Simulation summary

formula	symmetry	case	method	remark	result	measured
Mn<sub>2</sub>NiGa<sub>3</sub>	P4/mmm, #123	-	LAK	-	density of states within about 0.2 eV of the Fermi energy 0.440 states/eV per atom; spin polarisation in the vicinity of the Fermi level 11.14 %; maximum atom-resolved spin moment 3.016 Bohr magnetons	-
PtBiSn<sub>6</sub>	R-3, #148	-	HSE06	-	heat of formation -0.1 eV per atom	-
BaSr<sub>2</sub>Mg<sub>3</sub>O<sub>6</sub>	C2, #5	+1.5% [100]/[010] shear strain	PET-OMat-S+D3(BJ) (machine-learned potential)	-	total energy per atom referenced to zero strain 0.417 meV atom⁻¹; σ<sub>shear</sub> 0.584 GPa	-
C<sub>8</sub>H<sub>7</sub>PO<sub>2</sub>	P2<sub>1</sub>, #4	-	PBE0+SOC	-	calculated E<sub>g</sub> (direct) 4.341 eV	-
Sc<sub>2</sub>AlGaN<sub>4</sub>	Pm, #6	P = 5 GPa	B1WC	-	calculated E<sub>g</sub> (direct) 2.752 eV	-
CaRhBr<sub>6</sub>	R-3, #148	-	optB86b-vdW	-	density of states within about 0.2 eV of the Fermi energy 0.797 states/eV per atom	-
MnAu<sub>2</sub>Ag<sub>6</sub>	P-1, #2	[100] axis strained uniaxially by -1%	PBEsol	-	total magnetic moment per atom 0.5 μ_B/atom	-
Ag<sub>9</sub>Al<sub>5</sub>Zn	R3, #146	-	PBEsol	-	density of states within about 0.4 eV of the Fermi energy 0.305 states/eV per atom	-
TiGeO4	I-4	-0.75% biaxial strain in the (001) plane	r²SCAN	-	cell volume per atom 20 Å3/atom	-
SnSi3Sb4S4	P1	-	rev-vdW-DF2	-	calculated E<sub>g</sub> (direct) 0.813 eV	-
parawollastonite-type CdSiO<sub>3</sub>	-	[010] axis strained uniaxially by +2%	PET-OMat-S+D3(BJ) (machine-learned potential)	-	cell volume per atom 13 Å3/atom	unstrained CdSiO3 (P21/c): volume = 12.62 Å³/atom (293 K, diffraction)
LiScPdGe	P-43m, #215	-1.5% equibiaxial strain in (111)	PBEsol	-	density of states within about 0.4 eV of the Fermi energy 0.457 states/eV per atom; total energy per atom referenced to zero strain 3.806 meV atom⁻¹; mean in-plane stress (negative in compression) -2.578 GPa	-
L10 PtMn	-	-	AM05	doubtful: the run may have ended in a false, metastable or unconverged electronic or spin state	cell volume per atom 14 Å3/atom	volume = 14.66 Å³/atom (diffraction)
Fe<sub>2</sub>GaSi	P4/mmm, #123	-	vdW-DF2	-	density of states within about 0.2 eV of the Fermi energy 0.882 states/eV per atom; average band velocity magnitude at E<sub>F</sub> 2.655 10⁵ m/s; maximum atom-resolved spin moment 0.042 Bohr magnetons	-
WNi<sub>2</sub>Si<sub>3</sub>	R3m, #160	-	BEEF-vdW	doubtful: it includes the strain energy of another functional's geometry	heat of formation -0.1 eV per atom	-
Pb<sub>2</sub>AlGaSn<sub>2</sub>H<sub>2</sub>	P3m1, #156	-	MACE-MPA-0 (machine-learned potential)	-	cell volume per atom 22 Å3/atom	-
cubic double perovskite Ba<sub>2</sub>UZnO<sub>6</sub>	-	-	HISS	-	calculated VBM–CBM gap 4.5 eV	-
Zr<sub>5</sub>GaSn<sub>2</sub>	I4/mcm, #140	-	PET-OMat-S (machine-learned potential)	-	frequency of the lowest Γ-point optical mode (negative values denote imaginary frequencies) 51.07 cm-1	-
RuGa2	P4/mmm	-	PBEsol	-	bulk modulus 129 GPa	-
PdS<sub>6</sub>Br<sub>2</sub>	P-1, #2	[001] axis strained uniaxially by +1%	SOGGA11-X	-	calculated VBM–CBM gap 4.0 eV	-
Bi<sub>6</sub>O<sub>8</sub>Se	R-3, #148	-	GW (G0W0@HSE06)	-	lowest photon energy hν with α ≥ 10 μm⁻¹ 3.627 eV; reflectivity at 589 nm 19.20 %; index of refraction at 589 nm 2.560; optical constant k at λ = 589 nm 0.000; index of refraction at 193 nm 2.106; optical constant k at λ = 193 nm 1.569	-
V<sub>2</sub>Co<sub>3</sub>Pd	C2, #5	-	PET-OMat-S (machine-learned potential)	without LO-TO splitting	highest optical phonon frequency at Γ 299 cm-1	-
SrGaTaO<sub>5</sub>	C2/c, #15	-	LAK	-	calculated VBM–CBM gap 4.3 eV	-
TlNbF8	Amm2	-	WC	doubtful: it includes the strain energy of another functional's geometry	heat of formation -2.5 eV per atom	-